Calculated properties

indium phosphide (InP), [110], [001] shear strain component = +2.4% by GFN1-xTB (tight binding) (remark: without LO-TO splitting) => highest zone-center phonon 335 cm⁻¹; vs expt.: unstrained InP (zinc blende, F-43m): highest zone-centre phonon 302 cm⁻¹ (confocal micro-Raman)
Cl3 F3 Lu2 (P-6m2, hexagonal) by r2SCAN+rVV10 => calculated band gap 4.96 eV